When the strontium tantalum tin oxide Sr$_2$TaSnO$_6$ (#12) is calculated with SevenNet-l3i5 (machine-learned potential), the bulk modulus is 116 GPa.
We ran MACE-MPA-0 (machine-learned potential) on the hafnium titanium carbide HfTi$_2$C$_3$ (#139) and found that its bulk modulus is 244 GPa.
We ran PBE on Hf$_2$Si$_2$PI (#99) and found that its bulk modulus is 54 GPa.
When GaBNP (#156) is calculated with r2SCAN+D3(BJ)-ATM, the bulk modulus is 174 GPa.
When Pb$_4$SiGe$_5$ (#44) is calculated with PET-OMAD-S (machine-learned potential), the bulk modulus is 45 GPa.
When zirconium germanate (#47) is calculated with PBE, the bulk modulus is 188 GPa. In experiments on ZrGeO4 (I41/a), the bulk modulus is 238 GPa (high-pressure angle-dispersive powder X-ray diffraction).
We ran PET-MAD-S 1.6 (machine-learned potential) on Hg$_6$S$_2$Se$_3$Te (#156) (on the lattice of Cd6S2Se3Te) and found that its bulk modulus is 54 GPa.
We ran MACE-MPA-0 (machine-learned potential) on Y2PbSnO6 (R-3) and found that its bulk modulus is 105 GPa.
We ran PBE on the barium tantalum oxide BaTaO$_3$ (#221) and found that its bulk modulus is 178 GPa.
When titanium nitride is calculated with PBE, the bulk modulus is 276 GPa. In experiments on it, the bulk modulus is 318 GPa (rock-salt).
When the tantalum titanium vanadium oxide TaTi$_2$VO$_8$ (#8) is calculated with PET-OMat-S+D3(BJ) (machine-learned potential), the bulk modulus is 176 GPa.
When the lanthanum aluminum boride La$_3$AlB (#221) (on the lattice of La3AlC) is calculated with PBE, the bulk modulus is 54 GPa.
We ran PBEsol on CaAl2Si2-type Cd$_2$BaAs$_2$ and found that its bulk modulus is 52 GPa.
When In$_2$PAs (#160) is calculated with LDA, the bulk modulus is 64 GPa.
We ran PW91 on half-Heusler PtHfGe and found that its bulk modulus is 151 GPa.
We ran PET-OMat-S (machine-learned potential) on ScTaGa$_2$ intermetallic (#31) and found that its bulk modulus is 114 GPa.
When Hg2SSe (P3m1) is calculated with MACE-MPA-0 (machine-learned potential), the bulk modulus is 43 GPa.
When the barium calcium bromide Ba$_3$CaBr$_8$ (#221) is calculated with PET-MAD-S 1.6+D3(BJ) (machine-learned potential), the bulk modulus is 30 GPa.
When the strontium lead zirconium oxide SrPbZr$_2$O$_6$ (#25) is calculated with MACE-MPA-0 (machine-learned potential), the bulk modulus is 127 GPa.
When Sn$_3$HfS$_5$Se$_3$ (#6) is calculated with MACE-MPA-0+D3(BJ) (machine-learned potential), the bulk modulus is 37 GPa.
When cubic CaTiO3 (Pm-3m) is calculated with optB88-vdW, the bulk modulus is 183 GPa. As measured, CaTiO3 (Pnma) has a bulk modulus of 176 GPa.
We ran GFN1-xTB (tight binding) on SnGe3Si8 (P3m1) and found that its bulk modulus is 77 GPa.
When Zn$_3$HgS$_2$Se$_2$ (#25) is calculated with PET-MAD-S 1.6+D3(BJ) (machine-learned potential), the bulk modulus is 66 GPa.
We ran PET-OMat-S (machine-learned potential) on zincblende copper(I) bromide and found that its bulk modulus is 45 GPa. As measured, it has a bulk modulus of 38.7 GPa.
We ran CHGNet 0.3.0 (machine-learned potential) on alpha-MoSi2 (I4/mmm) and found that its bulk modulus is 217 GPa. Measurements on it find a bulk modulus of 188.7 GPa (tetragonal, 298 K, sample density 5.966 g/cm3, about 95% dense).
When sudburyite (palladium antimonide) (#194) (started as P63/mmc) is calculated with PBEsol, the bulk modulus is 122 GPa.
We ran PBE on InBP$_2$ (#156) and found that its bulk modulus is 80 GPa.
When CoFe intermetallic (#187) is calculated with EAM (force field), the bulk modulus is 156 GPa. Experiment gives CoFe (Pm-3m) a bulk modulus of 188 GPa (300 K).
When In$_2$AsSb (#115) is calculated with r2SCAN+D3(BJ), the bulk modulus is 52 GPa.
We ran CHGNet 0.3.0 (machine-learned potential) on the niobium titanium vanadium oxide Nb$_2$TiVO$_8$ (#8) and found that its bulk modulus is 126 GPa.
When Fe (Fm-3m) is calculated with PBE (remark: doubtful), the bulk modulus is 284 GPa. Measurements on Fe (Im-3m) find a bulk modulus of 160 GPa (approximate value).
We ran GFN1-xTB (tight binding) on the lithium molybdenum selenide LiMo$_3$Se$_6$ (#164) (remark: doubtful: it relaxed to a cell whose proportions differ from the given one's by over 8%) and found that its bulk modulus is 52 GPa.